Computed values

- TiVS3Se (space group P3m1, No. 156): HSE06+D3(BJ) highest spin magnetic moment among all atomic sites 1.348 μ_B
- TaIrCoAl (space group R3m): AM05 highest spin magnetic moment among all atomic sites 1.241 μ_B
- CuGdO2 (space group P63/mmc, No. 194), at a pressure of 1.5 GPa: DFT (PBEsol) highest spin magnetic moment among all atomic sites 6.839 μ_B
- Ir3Co5Nb4 (space group P2/m, No. 10): DFT (PBEsol) (remark: doubtful) highest spin magnetic moment among all atomic sites 0.286 μ_B
- rhombohedral bismuth ferrite (space group R3c, No. 161), biaxial ε_∥ = +1%, (10-10) plane: AM05 highest spin magnetic moment among all atomic sites 3.652 μ_B; vs observed: unstrained BiFeO3 (R3c): ordered moment = 3.75 μB (for Fe)
- SnAg2CoSe4 (space group I-4, No. 82): hybrid DFT (HSE06) (remark: not the ground state) highest spin magnetic moment among all atomic sites 2.457 μ_B
- NaCrTiS4 (space group Cm), at 5 GPa: TPSSh highest spin magnetic moment among all atomic sites 2.874 μ_B
- BiFeB2O6 (space group R-3), on the lattice of YFeB2O6: HISS highest spin magnetic moment among all atomic sites 4.267 μ_B
- NaMoIn2F6 (space group Fm-3m): MVS highest spin magnetic moment among all atomic sites 2.588 μ_B
- ScSbNi2O6 (space group R3, No. 146): HISS (remark: not the ground state) highest spin magnetic moment among all atomic sites 1.768 μ_B; vs observed: ordered moment = 1.72 μB (for Ni, 4 K, neutron powder diffraction)
- CoTaO3 (space group R-3), on the lattice of CoVO3: DFT (r2SCAN) highest spin magnetic moment among all atomic sites 1.941 μ_B
- Li2OsCl6 (space group R-3): r²SCAN+D3(BJ) highest spin magnetic moment among all atomic sites 1.313 μ_B